According to PBEsol, zinc-blende ZnO has a calculated minimum vertical band gap of 0.657 eV. Measurements on it find a band gap of 3.27 eV (zinc blende).
At the optB88-vdW level, MoSSe (No. 187) (-1% uniaxial strain parallel to [11-20]) shows a hole eff. mass (directional harmonic avg.) of 0.813 m_0.
At the PET-OMAD-S (machine-learned potential) level, Sn5SeTe4 (I4/mmm) shows a bulk modulus of 46 GPa.
According to rigid-ion Morse (force field), MgNiO2 (No. 164) has a mean atomic volume of 9.4 A^3/atom.
According to PBEsol, AlBP2 (R3m) has a calculated minimum vertical band gap of 1.456 eV.
According to GLLB-SC, GeSi3O8 (No. 65) has a me* of 0.47 m_0.
According to PBEsol, LaYAl2O6 (No. 155) (under biaxial strain of -2.4% in the (0001) plane) has an out-of-plane strain ε⊥ for the (0001) orientation of 1.279 %.
At the PBEsol level, sodium orthovanadate (No. 121) (remark: doubtful) shows a hole eff. mass (directional harmonic avg.) of 6.754 m_0.
According to PBEsol, CuGaOTe (No. 156) has an a-axis lattice constant of 3.560 angstrom, a unit-cell edge length c of 6.610 angstrom, a theoretical density of 6.337 g/cm3 and a mean nearest-neighbour distance of 2.156 angstrom.
According to PET-OMAD-S (machine-learned potential), W2MoSe9 (No. 65) (remark: without LO-TO splitting) has a highest Γ-point phonon frequency of 262 cm^-1.
According to PBEsol, potassium trisulfide (No. 36) (under biaxial strain of -1.5% in the (001) plane) has a calculated energy gap of 1.19 eV.
At the SevenNet-0 (machine-learned potential) level, Sr2PbRuO6 (P4/mmm) shows an E_f of -1.69 eV per atom.
According to PBE, Si2P2O (Cmc21) (-1% biaxial strain in the (001) plane) has a hole eff. mass (directional harmonic avg.) of 0.774 m_0, an elastic strain energy of 1.567 meV/atom and a ⟨σ∥⟩ (tension positive) of -1.282 GPa.
According to PBE, FePtNi2 (R-3m) has an average DOS within approximately ±0.2 eV of the Fermi level of 1.063 states/eV per atom, an avg. Fermi velocity vF of 3.233 10⁵ m/s, a spin polarization near the Fermi level of -65.70 %, a largest local spin magnetic moment μ_spin of 2.736 μ_B, an isotropically averaged Drude plasma energy of 6.188 eV and a bare in-plane plasma frequency ωp,ab of 6.757 eV.
According to LDA, anatase TiO2 (I41/amd) (remark: without LO-TO splitting) has a highest Γ-point phonon frequency of 641 cm^-1. Measurements on it find a highest zone-centre phonon of 639 cm⁻¹ (anatase, powder, Raman).
At the PBE level, Rb5Cl4I (No. 123) shows a C33 of 30.99 GPa and a C44 of 2.48 GPa.